Calculations on Nb3W (space group P4/mmm) with DFT (PBEsol) yield an a of 4.575 Å, a cell length c of 3.237 Å, a ρ of 11.34 g/cm³, a mean nearest-neighbour distance of 2.802 Å, a shortest W–neighbor distance in the first coordination shell of 2.802 Å and a maximum first-shell bond length around tungsten of 2.802 Å.
With DFT (PBE), we obtain for TaTiSi4 (space group F222) an a of 4.819 Å, a unit-cell edge length b of 8.335 Å, a cell length c of 8.645 Å, a ρ of 6.526 g/cm³, a mean nearest-neighbour distance of 2.553 Å and a shortest Ta–neighbor distance in the first coordination shell of 2.600 Å.
Calculations on shandite-type In2Ni3S2 (-1.5% axial strain in the [0001] direction) with DFT (PBE) yield an a of 5.455 Å, a cell length c of 13.44 Å, a ρ of 6.759 g/cm³, a mean nearest-neighbour distance of 2.327 Å, a shortest S–neighbor distance in the first coordination shell of 2.165 Å and a maximum first-shell bond length around sulfur of 2.165 Å. As measured, unstrained In2Ni3S2 (R-3m) has a = 5.371, c = 13.563 Å (293 K, X-ray diffraction).
With DFT (r2SCAN), we obtain for a sheet of PdNb2S3Se3 an a of 3.338 Å, a unit-cell edge length b of 18.67 Å, a mean nearest-neighbour distance of 2.445 Å, a z_max − z_min of the atomic positions of 3.507 Å, a shortest Se–neighbor distance in the first coordination shell of 2.452 Å and a maximum first-shell bond length around selenium of 3.338 Å.
With DFT (PBE), we obtain for Rh3IrMn11 (space group Fm-3m) an a of 12.06 Å.
With rev-vdW-DF2, we obtain for PbGeP2 (space group R3m) (at 6 GPa) an a of 3.621 Å, a cell length c of 24.64 Å, a ρ of 6.087 g/cm³, a mean nearest-neighbour distance of 2.395 Å, a shortest Ge–neighbor distance in the first coordination shell of 2.287 Å and a maximum first-shell bond length around germanium of 2.343 Å.
With DFT (PBE), we obtain for IrRh (space group P4/mmm) (-2.25% biaxial strain in the (001) plane) an a of 2.658 Å, a cell length c of 3.930 Å, a ρ of 17.66 g/cm³, a mean nearest-neighbour distance of 2.658 Å, a shortest Ir–neighbor distance in the first coordination shell of 2.658 Å and a maximum first-shell bond length around iridium of 2.719 Å.
Calculations on Mg2Ag2CO (space group R3m) (biaxially strained by +0.8% in the (0001) plane) with DFT (PBEsol) yield an a of 3.237 Å, a cell length c of 29.71 Å, a ρ of 5.400 g/cm³, a mean nearest-neighbour distance of 2.220 Å, a shortest Mg–neighbor distance in the first coordination shell of 1.914 Å and a maximum first-shell bond length around magnesium of 2.258 Å.
With DFT (PBEsol), we obtain for LaYAl2O6 (space group I-42m) an a of 5.262 Å, a cell length c of 7.546 Å, a ρ of 6.005 g/cm³, a mean nearest-neighbour distance of 1.995 Å, a shortest Al–neighbor distance in the first coordination shell of 1.886 Å and a maximum first-shell bond length around aluminum of 1.900 Å.
Calculations on MnOF (space group Pnma) (biaxially strained by -0.5% in the (100) plane) with rev-vdW-DF2 yield an a of 11.38 Å, a unit-cell edge length b of 3.700 Å, a cell length c of 3.221 Å, a ρ of 4.404 g/cm³, a mean nearest-neighbour distance of 1.898 Å and a shortest Mn–neighbor distance in the first coordination shell of 1.892 Å.
With DFT (PBE), we obtain for WSnO5 (space group Pmc21) (biaxially strained by +1.6% in the (100) plane) an a of 3.771 Å, a unit-cell edge length b of 6.303 Å, a cell length c of 11.01 Å, a ρ of 4.854 g/cm³, a mean nearest-neighbour distance of 1.886 Å and a shortest W–neighbor distance in the first coordination shell of 1.813 Å.
With DFT (PBEsol), we obtain for ZnNiLa2O6 (space group R-3) (+1.5% axial strain in the [0001] direction) an a of 5.471 Å, a cell length c of 13.21 Å, a ρ of 7.242 g/cm³, a mean nearest-neighbour distance of 2.000 Å, a shortest Ni–neighbor distance in the first coordination shell of 1.879 Å and a maximum first-shell bond length around nickel of 1.879 Å.
Calculations on NbZr2HfO8 (space group Pmm2) (biaxially strained by +3.6% in the (001) plane) with DFT (PBE) yield an a of 3.729 Å, a unit-cell edge length b of 3.730 Å, a cell length c of 10.29 Å, a ρ of 6.749 g/cm³, a mean nearest-neighbour distance of 2.102 Å and a shortest O–neighbor distance in the first coordination shell of 2.084 Å.
With DFT (PBE), we obtain for TaZrHfO6 (space group P3m1) an a of 3.575 Å, a cell length c of 8.821 Å, a ρ of 9.298 g/cm³ and a mean nearest-neighbour distance of 2.177 Å.
With DFT (PBEsol), we obtain for GaAl2PAs2 (space group P3m1) (at 2 GPa) an a of 3.931 Å, a cell length c of 9.617 Å, a ρ of 3.929 g/cm³, a mean nearest-neighbour distance of 2.392 Å, a shortest Ga–neighbor distance in the first coordination shell of 2.418 Å and a maximum first-shell bond length around gallium of 2.427 Å.
With DFT (PBE), we obtain for Al4HfBa (space group F-43m) an a of 7.985 Å, a ρ of 5.528 g/cm³, a mean nearest-neighbour distance of 2.975 Å, a shortest Al–neighbor distance in the first coordination shell of 2.807 Å and a maximum first-shell bond length around aluminum of 2.840 Å.